First-principles data

Mn2Ni4GaGe (C2/m) by r2SCAN meta-GGA → E$_f$ -0.35 eV atom⁻¹
TiFeP (Pnma) by r2SCAN+rVV10 → ρ 6.16 g/cm3, E$_{compound}$ − E$_{competing}$ phases 11 meV per atom, atomisation energy per atom 5.46 eV atom⁻¹, DOS(E$_F$) 0.45 per eV per atom
MnAsO4 (C2/c), element: Li by r2SCAN+U → average Li intercalation voltage 3.55 V, specific capacity Q at full Li insertion 133 mAh/g
Tl$_4$Ba$_3$O$_5$ (R3m) by DD-r2SCANH with spin-orbit coupling → energy by which the lowest direct gap exceeds the band gap with the DD-r2SCANH functional 0.03 eV
WOsSi (F-43m) by r2SCAN+rVV10 → E$_f$ -0.15 eV atom⁻¹
KUTaO6 (F-43m) by r2SCAN meta-GGA → ρ 6.84 g/cm3, E$_{compound}$ − E$_{competing}$ phases 55 meV per atom, atomisation energy per atom 6.51 eV atom⁻¹
LiClO$_4$ (I-42m) by r2SCAN+rVV10 → cell volume per atom 11.2 Å3/atom; vs experimental value: LiClO4 (Pnma): volume = 11.91 Å³/atom (173 K, diffraction)
FeAsSe (P2$_1$3) by r2SCAN meta-GGA → cell volume per atom 16.7 Å3/atom
SrPbBr$_4$ (P-1) by DD-RSH-CAM with spin-orbit coupling → calculated DD-RSH-CAM minimum direct gap minus fundamental gap 0.08 eV
ZnMn$_2$O$_4$ (I4$_1$/amd) by a study of an altermagnet's splitting in HSE06 (with r2SCAN+U's k-mesh correction) (remark: from a coarse k-mesh) → mean AM spin splitting at the HSE06 level 0.079 eV
LiCrGeO$_4$ (P4$_1$22) by r2SCAN+U → cell volume per atom 9.9 Å3/atom
CsAgNpS$_3$ (Cmcm) by r2SCAN meta-GGA → G-modulus 21 GPa, E 52 GPa
MnSc2S4 (Fd-3m), double counting: following, kelvin: 600 by PBEsol+DMFT at 600 K, paramagnetic → DMFT band gap in the paramagnetic phase 1.6 eV, largest PM-state long-lived site magnetic moment along one axis calculated with DMFT 4.7 μ_B, maximum instantaneous local moment along a single axis (DMFT) 4.76 μ_B
MnWI$_5$ (C2/m) by r2SCAN+U+rVV10 → E$_f$ -0.45 eV atom⁻¹
AgBPO$_2$F$_5$ (P1) by HSE06 hybrid DFT → calculated E$_g$ (direct) 5.53 eV
Mo$_3$Be (Cmcm) by r2SCAN meta-GGA → E$_f$ -0.09 eV atom⁻¹